crystal & symmetry & observed & method & result \\
\hline
tetragonal Cu$_3$FeSb$_2$ & I$\bar{4}$2d & - & DFT-r2SCAN & volume per atom 18 Å³ per atom \\
monoclinic V$_4$Ni$_2$O$_{13}$ & C2/m & - & r2SCAN+U & formation enthalpy -1.9 eV/atom \\
orthorhombic PdCs$_4$IBr & I2$_1$2$_1$2$_1$ & - & DFT-HSE06 & calculated direct gap E$_g$^dir 1.71 eV \\
monoclinic FeCdF$_5$ & C2/c & - & DFT-r2SCAN & maximum atomic magnetic moment μ$_{max}$ 3.98 μ_B; net magnetization 0.00 T; energy by which FM order is favored over the best competing order -55 meV per magnetic atom \\
hexagonal WZnBa$_2$O$_6$ & P6$_3$mc & WZnBa2O6 (Fm-3m): volume 13.37 Å³/atom (diffraction) & DFT-r2SCAN & volume per atom 14 Å³ per atom \\
monoclinic Mg$_3$PoSe$_2$ & Cc & - & DFT-HSE06 & calculated E$_{gap}$ 2.4 eV \\
tetragonal In$_5$Ir$_2$ & I4/mmm & - & DFT-r2SCAN & volumetric mass density 10.13 g cm⁻³; formation energy ΔE$_{cp}$ relative to the most competing phases 29 meV atom⁻¹; atomisation energy per atom 3.99 eV/atom; D(E$_F$) 0.48 per eV per atom \\
rhombohedral ScNaSe$_2$ & R$\bar{3}$m & - & DFT-PBE & formation enthalpy -1.6 eV/atom \\
Pt2CrO6 & P21/c & - & a learned potential, on a structure that the potential relaxed and DFT didn't & equilibrium volume V$_0$ from ML force field relaxation only (no DFT relaxation) 10.15 Å³ per atom; formation energy from a machine-learning potential on its own relaxed structure without DFT relaxation -1.063 eV/atom; ΔE$_{MLIP}$ vs. competing phases (MLIP-relaxed, not DFT-relaxed) 2 meV atom⁻¹ \\
ThIrSi & I41md & - & DFT-PBE & net spin moment 0.0 Bohr magnetons per atom \\
CuPS3 & C222 & - & HSEsol & formation enthalpy -0.3 eV/atom \\
BaMnCl6 & R-3 & - & DFT-PBE & net spin moment 0.0 Bohr magnetons per atom \\